Calculated properties

| Formula | Symmetry | Method | Result | expt. |
|---|---|---|---|---|
| orthorhombic ZnSiAsP | I2₁2₁2₁ | Boltzmann equation in r²SCAN | ratio of coherence conductivity κ_c to total lattice thermal conductivity κ_L at 300 K (BTE with the r2SCAN functional) 0.41 %; ratio of maximum to minimum directional lattice thermal conductivity at 300 K from the Boltzmann transport equation with the r2SCAN functional 1.08; κ_lat along the lowest-conductivity axis (T = 300 K, BTE, r²SCAN) 19.06 W/(m·K); average phonon broadening relative to mode frequency at 300 K from the BTE with the r2SCAN functional 0.71 %; r2SCAN direction-averaged lattice thermal conductivity κ_L at 300 K 19.9 W/(m·K) | - |
| rhombohedral ZnAlSbTe | R3m | Boltzmann equation in r²SCAN | ratio of coherence conductivity κ_c to total lattice thermal conductivity κ_L at 300 K (BTE with the r2SCAN functional) 0.26 %; ratio of maximum to minimum directional lattice thermal conductivity at 300 K from the Boltzmann transport equation with the r2SCAN functional 1.11; κ_lat along the lowest-conductivity axis (T = 300 K, BTE, r²SCAN) 14.43 W/(m·K); average phonon broadening relative to mode frequency at 300 K from the BTE with the r2SCAN functional 0.67 %; r2SCAN direction-averaged lattice thermal conductivity κ_L at 300 K 15.5 W/(m·K) | - |
| Gd2MoO6 | C2/c | Boltzmann equation in r²SCAN | ratio of coherence conductivity κ_c to total lattice thermal conductivity κ_L at 300 K (BTE with the r2SCAN functional) 19.78 %; average phonon broadening relative to mode frequency at 300 K from the BTE with the r2SCAN functional 2.49 % | - |
| wollastonite (CaSiO3) | P-1 | Boltzmann equation in r²SCAN | ratio of coherence conductivity κ_c to total lattice thermal conductivity κ_L at 300 K (BTE with the r2SCAN functional) 13.11 %; κ_L,max/κ_L,min (r2SCAN, 300 K) 1.67; lowest directional κ_L at 300 K (r2SCAN) 3.43 W/(m·K); mean phonon Γ/ω (r2SCAN, 300 K) 2.0 %; directionally averaged lattice thermal conductivity κ_L at 300 K from the r2SCAN phonon BTE 4.62 W/(m·K) | thermal conductivity 2.5 W/(m K) (wollastonite) |
| alpha-Al₂O₃ | R3̄c | Boltzmann equation in r²SCAN+rVV10 | ratio of coherence conductivity κ_c to total lattice thermal conductivity κ_L at 300 K (BTE with the r2SCAN functional) 1.62 %; ratio of maximum to minimum directional lattice thermal conductivity at 300 K from the Boltzmann transport equation with the r2SCAN functional 1.10; κ_lat along the lowest-conductivity axis (T = 300 K, BTE, r²SCAN) 36.69 W/(m·K); average phonon broadening relative to mode frequency at 300 K from the BTE with the r2SCAN functional 0.69 %; directionally averaged lattice thermal conductivity κ_L at 300 K from the r2SCAN phonon BTE 37.89 W/(m·K); average κ_lat (r2SCAN+vdW, 300 K, grain size 20 nm) 13.07 W/(m·K) | thermal conductivity 30 W/(m K) (hexagonal) |
| FeSb4 | C2/m | Boltzmann equation in r²SCAN | ratio of coherence conductivity κ_c to total lattice thermal conductivity κ_L at 300 K (BTE with the r2SCAN functional) 0.46 %; average phonon broadening relative to mode frequency at 300 K from the BTE with the r2SCAN functional 0.85 % | - |
| clinopyroxene ZnSiO3 | C2/c | Boltzmann equation in r²SCAN | ratio of coherence conductivity κ_c to total lattice thermal conductivity κ_L at 300 K (BTE with the r2SCAN functional) 17.43 %; ratio of maximum to minimum directional lattice thermal conductivity at 300 K from the Boltzmann transport equation with the r2SCAN functional 2.77; κ_lat along the lowest-conductivity axis (T = 300 K, BTE, r²SCAN) 2.02 W/(m·K); average phonon broadening relative to mode frequency at 300 K from the BTE with the r2SCAN functional 3.07 %; r2SCAN direction-averaged lattice thermal conductivity κ_L at 300 K 3.3 W/(m·K) | - |
| monoclinic Pb₃TiO₅ | P2₁ | Boltzmann equation in r²SCAN | ratio of coherence conductivity κ_c to total lattice thermal conductivity κ_L at 300 K (BTE with the r2SCAN functional) 28.11 %; κ_L,max/κ_L,min (r2SCAN, 300 K) 1.44; lowest directional κ_L at 300 K (r2SCAN) 0.88 W/(m·K); mean phonon Γ/ω (r2SCAN, 300 K) 5.8 %; directionally averaged lattice thermal conductivity κ_L at 300 K from the r2SCAN phonon BTE 1.07 W/(m·K) | - |
| double perovskite Sr₂ScNbO₆ | P2₁/c | Boltzmann equation in r²SCAN | ratio of coherence conductivity κ_c to total lattice thermal conductivity κ_L at 300 K (BTE with the r2SCAN functional) 21.08 %; ratio of maximum to minimum directional lattice thermal conductivity at 300 K from the Boltzmann transport equation with the r2SCAN functional 1.07; lowest directional κ_L at 300 K (r2SCAN) 3.08 W/(m·K); average phonon broadening relative to mode frequency at 300 K from the BTE with the r2SCAN functional 3.21 %; directionally averaged lattice thermal conductivity κ_L at 300 K from the r2SCAN phonon BTE 3.20 W/(m·K) | - |
| monoclinic GeSi₂O₆ | C2/c | Boltzmann equation in r²SCAN | ratio of coherence conductivity κ_c to total lattice thermal conductivity κ_L at 300 K (BTE with the r2SCAN functional) 11.64 %; ratio of maximum to minimum directional lattice thermal conductivity at 300 K from the Boltzmann transport equation with the r2SCAN functional 1.62; κ_lat along the lowest-conductivity axis (T = 300 K, BTE, r²SCAN) 2.93 W/(m·K); average phonon broadening relative to mode frequency at 300 K from the BTE with the r2SCAN functional 2.67 %; r2SCAN direction-averaged lattice thermal conductivity κ_L at 300 K 4.01 W/(m·K) | - |
| monoclinic Hg₂Sn₂Sb₃P | C2 | Boltzmann equation in r²SCAN+rVV10 | ratio of coherence conductivity κ_c to total lattice thermal conductivity κ_L at 300 K (BTE with the r2SCAN functional) 7.62 %; average phonon broadening relative to mode frequency at 300 K from the BTE with the r2SCAN functional 3.09 % | - |
| BiScO4 | P2/c | Boltzmann equation in r²SCAN | ratio of coherence conductivity κ_c to total lattice thermal conductivity κ_L at 300 K (BTE with the r2SCAN functional) 2.51 %; ratio of maximum to minimum directional lattice thermal conductivity at 300 K from the Boltzmann transport equation with the r2SCAN functional 1.23; κ_lat along the lowest-conductivity axis (T = 300 K, BTE, r²SCAN) 10.09 W/(m·K); mean phonon Γ/ω (r2SCAN, 300 K) 1.3 %; r2SCAN direction-averaged lattice thermal conductivity κ_L at 300 K 11.36 W/(m·K) | - |
| rh-In₂O₃ | - | Boltzmann equation in r²SCAN | ratio of coherence conductivity κ_c to total lattice thermal conductivity κ_L at 300 K (BTE with the r2SCAN functional) 1.90 %; ratio of maximum to minimum directional lattice thermal conductivity at 300 K from the Boltzmann transport equation with the r2SCAN functional 1.00; κ_lat along the lowest-conductivity axis (T = 300 K, BTE, r²SCAN) 16.04 W/(m·K); average phonon broadening relative to mode frequency at 300 K from the BTE with the r2SCAN functional 1.82 %; directionally averaged lattice thermal conductivity κ_L at 300 K from the r2SCAN phonon BTE 16.05 W/(m·K) | In2O3 (Ia-3): thermal conductivity 13.1 W/(m K) (300 K) |
| tetragonal LiGaPo₂ | I4̄2d | Boltzmann equation in r²SCAN+rVV10 | ratio of coherence conductivity κ_c to total lattice thermal conductivity κ_L at 300 K (BTE with the r2SCAN functional) 3.06 %; ratio of maximum to minimum directional lattice thermal conductivity at 300 K from the Boltzmann transport equation with the r2SCAN functional 1.13; κ_lat along the lowest-conductivity axis (T = 300 K, BTE, r²SCAN) 1.86 W/(m·K); average phonon broadening relative to mode frequency at 300 K from the BTE with the r2SCAN functional 1.84 %; average lattice thermal conductivity at 300 K (r2SCAN+rVV10) 1.94 W/(m·K) | - |
| rhombohedral K₄BeP₂ | R3̄m | Boltzmann equation in r²SCAN+rVV10 | ratio of coherence conductivity κ_c to total lattice thermal conductivity κ_L at 300 K (BTE with the r2SCAN functional) 9.15 %; ratio of maximum to minimum directional lattice thermal conductivity at 300 K from the Boltzmann transport equation with the r2SCAN functional 1.15; κ_lat along the lowest-conductivity axis (T = 300 K, BTE, r²SCAN) 1.51 W/(m·K); average phonon broadening relative to mode frequency at 300 K from the BTE with the r2SCAN functional 3.98 %; average lattice thermal conductivity at 300 K (r2SCAN+rVV10) 1.67 W/(m·K) | - |
| Al2SbP | I-42d | Boltzmann equation in r²SCAN | ratio of coherence conductivity κ_c to total lattice thermal conductivity κ_L at 300 K (BTE with the r2SCAN functional) 0.49 %; ratio of maximum to minimum directional lattice thermal conductivity at 300 K from the Boltzmann transport equation with the r2SCAN functional 1.08; κ_lat along the lowest-conductivity axis (T = 300 K, BTE, r²SCAN) 29.73 W/(m·K); average phonon broadening relative to mode frequency at 300 K from the BTE with the r2SCAN functional 0.40 %; directionally averaged lattice thermal conductivity κ_L at 300 K from the r2SCAN phonon BTE 31.31 W/(m·K); r2SCAN orientationally averaged lattice thermal conductivity κ_lat for 20 nm grains at 300 K 3.65 W/(m·K) | - |